Calculated properties

When ordered Cd0.25Zn0.75O in Cm, No. 8 ([100] axis strained uniaxially by -1%) is calculated with DFT-PBE, the calculated band gap is 0.33 eV. Experimentally, Cd0.25Zn0.75O (alloy, P63mc) has a band gap of 2.46 eV (film, near-band-edge luminescence).

We ran DFT-PBE on Co3Sn2S2 in R-3m, No. 166 (ferromagnetic order) and found that its volume is 15.8 Å³ per atom. Experimentally, Co3Sn2S2 (R-3m) has a volume of 15.54 Å³/atom (diffraction).

When CdZn2S3 in P3m1, No. 156 ([1-100] axis strained uniaxially by -1.2%) is calculated with TPSS, the calculated band gap is 1.53 eV.

When normal spinel Mg2SnO4 in Fd-3m, No. 227 is calculated with rVV10, the calculated band gap is 2.03 eV.

When MgSnO2 in P2_1/m, No. 11 is calculated with rev-vdW-DF2, the volume is 16.2 Å³ per atom.

When ScGa2AlO6 in R3, No. 146 (under +1.2% shear between [11-20] and [1-100]) is calculated with MACE-MPA-0 (machine-learned potential), the energy relative to the unstrained cell is 0.426 meV/atom and the shear stress is 1.126 GPa.

When a sheet of HfSSe is calculated with DFT-PBE, the electron affinity is 5.00 eV.

When SnO2 in P3_121, No. 152 is calculated with rSCAN (remark: doubtful: it includes the strain energy of another functional's geometry), the energy relative to the P3221 structure is 0.01 meV/atom.

When Ti3MoSi4 in Pmmm (-2.25% biaxial strain in the (010) plane) is calculated with PET-OMat-S (machine-learned potential), the lowest optical phonon at the zone centre (negative if imaginary) is -61.82 cm⁻¹.

When Mn2FePd in P4/mmm, No. 123 is calculated with DFT-PBEsol, the calculated band gap is 0.00 eV.

When Al2NP in P3m1, No. 156 ((0001) biaxial strain, ε = +2.4%) is calculated with DFT-PBEsol, the volume is 15.5 Å³ per atom.

We ran DFT-PBEsol on Sr2NbTiO6 in P4/mmm, No. 123 ((001) biaxial strain, ε = +1.5%) and found that its strain normal to the (001) plane is -0.736 %.

We ran PET-OMAD-S+D3(BJ) (machine-learned potential) on W2MoSi6 in C222, No. 21 and found that its lowest optical phonon at the zone centre (negative if imaginary) is 151.4 cm⁻¹.

We ran MACE-MPA-0 (machine-learned potential) on Mo2Ta2S7Se in P3m1 (remark: doubtful: it includes the strain energy of another functional's geometry) and found that its energy of formation is -0.89 eV per atom.

When ordered AlP0.25As0.75 in Cm, No. 8 is calculated with SevenNet-l3i5 (machine-learned potential), the volume is 22.7 Å³ per atom.

We ran PET-MAD-S 1.6 (machine-learned potential) on Pb2Zr2N3Cl3 in Pmm2, No. 25 (remark: doubtful: it relaxed to a cell whose proportions differ from the given one's by over 8%) and found that its lowest optical phonon at the zone centre (negative if imaginary) is -224.6 cm⁻¹.

We ran DFT-PBE on InAl2Sb3 in P1, No. 1 (remark: doubtful: it relaxed to a cell whose proportions differ from the given one's by over 8%) and found that its mean electron mass is 0.04 electron masses.

We ran DFT-PBEsol on GaAl2Bi3 in P3m1 and found that its lowest optical phonon at the zone centre (negative if imaginary) is 27.93 cm⁻¹.

When rock salt LaS is calculated with DFT-r2SCAN (remark: without LO-TO splitting), the top optical phonon is 258 cm⁻¹.

We ran DFT (LDA) on an ultrathin sheet of SnSeS (strained +1.5% along both in-plane axes) and found that its mean distance to the nearest neighbour is 2.614 Å, its height between the outermost atoms is 3.176 Å, its shortest distance from Se to its first shell of neighbours is 2.684 Å and its longest distance from Se to its first shell of neighbours is 2.687 Å.

We ran DFT-r2SCAN on Pb3CdSn2Te6 in Cmmm and found that its volume is 33.0 Å³ per atom.

We ran HSE06@PBE on HfO2 in P42/nmc (+0.5% biaxial strain in the (001) plane) and found that its calculated smallest direct gap is 6.557 eV. In the lab, unstrained HfO2 (phase not stated) shows a smallest direct gap of 5.9 eV.

We ran DFT-PBEsol on ordered Ta0.2Nb0.8P in P-6m2, No. 187 ((0001) biaxial strain, ε = -2%) and found that its volume is 15.2 Å³ per atom.

We ran PBEsol+D3(BJ) on blue gold (AuIn2) ((001) biaxial strain, ε = -1%) and found that its volume is 22.2 Å³ per atom. Measurements on unstrained AuIn2 (Fm-3m) find a volume of 22.91 Å³/atom (diffraction).

We ran DFT-r2SCAN on NaBr in Fm-3m, No. 225 (in the AgBr lattice) and found that its calculated smallest direct gap is 5.303 eV. In experiments on unstrained NaBr (Fm-3m), the band gap is 7.7 eV (single crystal).

We ran MACE-MPA-0 (machine-learned potential) on Pb2SnTiO6 in Amm2, No. 38 and found that its volume is 13.8 Å³ per atom.

When Ga2AlInAsBi3 in Cm, No. 8 ([010] axis strained uniaxially by -1%) is calculated with DFT-r2SCAN (remark: doubtful), the density of states within about 0.2 eV of the Fermi level is 0.040 states/eV per atom.

When SbBiNAs in R3m is calculated with PBE+D3(BJ), the volume is 21.3 Å³ per atom.

We ran DFT-PBEsol on PbCdSnTe4 in R3m and found that its energy of formation is -0.21 eV per atom.

When Ga3PAsSb in P3m1, No. 156 is calculated with DFT-PBEsol, the density is 5.114 g/cm³, the mean distance to the nearest neighbour is 2.433 Å, the lattice constant a is 4.055 Å, the lattice constant c is 9.959 Å and the mean distance from the Ga site to its 4 nearest neighbours is 2.488 Å.

We ran DFT-PBE on Mn3FeP4 in Pm, No. 6 ((010) biaxial strain, ε_∥ = +1.5%, ε_⊥ = 0) and found that its density of states within about 0.2 eV of the Fermi level is 0.613 states/eV per atom, its spin polarisation near the Fermi level is -51.52 %, its largest spin moment on one atom is 1.571 μB and its mean in-plane stress, positive in tension is 6.900 GPa.

We ran MACE-MPA-0 (machine-learned potential) on K2TaBiO6 in P4/mmm and found that its elastic constant C44 is 60.26 GPa, its Poisson's ratio (Hill average) is 0.209, its longitudinal speed of sound in a polycrystal is 5.761 km/s, its transverse speed of sound in a polycrystal is 3.495 km/s and its elastic Debye temperature is 473.9 K.